Computed values

Q: What does PBE give for the (10-10) surface of NbAl5 (P6322) (4.3 Å film)?
A: The electron work function is 4.14 eV.

Task: estimate the PBE result for a neutral interstitial H atom (H$_{\mathrm{i}}$) in TaAgO$_{3}$ (R-3c) (30-atom supercell).
Answer: largest atomic shift in the host crystal 0.264 angstrom

Task: estimate the PBE+D3(BJ) result for a neutral Ga antisite on the As site (Ga$_{\mathrm{As}}$) in CuAu-I Ga$_{0.5}$Al$_{0.5}$As (32-atom supercell) (remark: doubtful: the moment doesn't fit the electron count, so bands are partly filled on this k-mesh).
Answer: net spin magnetic moment per cell 0.877 μ_B and largest on-site spin moment 0.287 μ_B

Task: estimate the HSE06 result for the (11-20) surface of PbSb2O6 (P-31m) (10.8 Å film).
Answer: EA 4.60 eV

Task: estimate the PBEsol result for an InZr$_{2}$C MAX phase(10-10) slab (P6$_{3}$/mmc) (8.7-Å-thick slab).
Answer: ⟨d$_{NN}$⟩ 2.442 angstrom, height difference between the highest and lowest nuclei in the film 7.655 angstrom and smallest interatomic separation 2.191 angstrom

Measurements on Ni0.5Pt0.5 (alloy, Fm-3m) find a saturation moment per atom of 0.22 μB (average moment per atom).
Task: estimate the r2SCAN result for PtNi (C2/m).
Answer: net spin moment 0.64 μB per atom

Q: What does LDA give for HfGeO$_{4}$ (Cmmm) (remark: without LO-TO splitting)?
A: The top zone-centre optical mode is 828 cm-1.

Q: What does HSE03 give for a neutral O-site vacancy (V$_{\mathrm{O}}$) (site 2 of 5) in RuMoSr$_{2}$Ba$_{2}$O$_{8}$ (Amm2) (28-atom supercell)?
A: The calculated largest energy gap near the Fermi level is 0.713 eV and the calculated E$_{gap}$ (HOMO-LUMO) is 0.713 eV.

Task: estimate the PBE result for a neutral Ga antisite on the In site (Ga$_{\mathrm{In}}$) (next to 4 As) in ordered In$_{0.25}$Ga$_{0.75}$As$_{0.5}$P$_{0.5}$ (Pm) (32-atom supercell, elemental reference states) (remark: doubtful: it includes the strain energy of another functional's geometry).
Answer: defect formation enthalpy ΔH$_{f}$ -0.56 eV

Q: What does rev-vdW-DF2 give for a chalcopyrite MgSiN$_{2}$(110) slab (I-42d) (4.9-Å-thick slab)?
A: The EA is 3.34 eV.

Task: estimate the MACE-MPA-0 (machine-learned potential) result for La2LuScO6 (Pm).
Answer: ΔH$_{f}$ -3.64 eV per atom

Q: What does LDA give for Al2In2GaP3As2 (Pm) (remark: doubtful: it includes the strain energy of another functional's geometry)?
A: The ΔH$_{f}$ is -0.35 eV per atom.

Q: What does PET-OMAD-S (machine-learned potential) give for Cl substituting for S (Cl$_{\mathrm{S}}$) (site 1 of 6) in Zn$_{5}$CdS$_{6}$ (P3m1) (1 out of 18)?
A: The energy of substitution is 0.77 eV.

In the lab, ZnS (phase not stated) shows an electron affinity of 3.9 eV (300 K).
Q: What does PBE give for a wurtzite ZnS(10-10) slab (P6$_{3}$mc) (13.3-Å-thick slab)?
A: The EA is 3.84 eV.

Task: estimate the PBEsol result for a Zn$_{3}$SeTe$_{2}$(100) slab (Imm2) (6.3-Å-thick slab).
Answer: surface energy 0.37 J/m2

Task: estimate the PBEsol result for a neutral Hf vacancy (site 2 of 2) in Hf3ZrO8 (I-42m) (24-atom cell, from the pure elements) (remark: doubtful).
Answer: defect formation enthalpy ΔH$_{f}$ 17.10 eV

Task: estimate the HSE06 result for Si substituting for P (Si$_{\mathrm{P}}$) in In$_{3}$PAs$_{2}$ (P3m1) (1 out of 4) (remark: doubtful).
Answer: net spin magnetic moment per cell 0.001 μ_B and largest on-site spin moment 0.000 μ_B

Task: estimate the rSCAN result for Si2GeC (P-4m2).
Answer: density of states within about 0.4 eV of the Fermi energy 0.123 states/eV per atom

Q: What does r2SCAN give for As substituting for In (As$_{\mathrm{In}}$) (site 2 of 2) in In$_{2}$Sn$_{2}$Au (C222) (dopant: As, 25%)?
A: The a-axis lattice constant is 6.474 angstrom, the cell parameter along the b axis is 11.69 angstrom, the lattice constant c is 6.445 angstrom, the average nearest-neighbor distance at the 4-coordinate dopant site is 2.803 angstrom and the relative change in mean atomic volume is -2.691 %.

Task: estimate the PBEsol result for F substituting for O (site 2 of 4) in PbCaTi2O6 (Pmm2) (16.7% F) (remark: doubtful: the moment doesn't fit the electron count, so bands are partly filled on this k-mesh).
Answer: net spin magnetic moment per cell 0.746 μ_B and largest on-site spin moment 0.389 μ_B

Task: estimate the PBE+D3(BJ) result for an isolated sheet of ordered BiSbSe$_{0.5}$S$_{1.5}$Te (Pm) (1 monolayer) (remark: doubtful).
Answer: valence band maximum below the vacuum level 5.71 eV

Q: What does PBE give for a Sn$_{4}$As$_{3}$(10-11) slab (R-3m) (3.5-Å-thick slab)?
A: The electron work function is 4.22 eV.

Q: What does PBE give for Sb substituting for Ge (Sb$_{\mathrm{Ge}}$) in alpha-GeTe (R3m) (dopant: Sb, 12.5%)?
A: The a-axis lattice constant is 4.249 angstrom, the lattice constant c is 10.95 angstrom, the average nearest-neighbor distance at the 3-coordinate dopant site is 3.058 angstrom and the relative change in mean atomic volume is 1.351 %.

Q: What does SevenNet-0 (machine-learned potential) give for ordered CoAs$_{0.5}$Sb$_{0.5}$ (Cm)?
A: The mean atomic volume is 15.5 Å3/atom.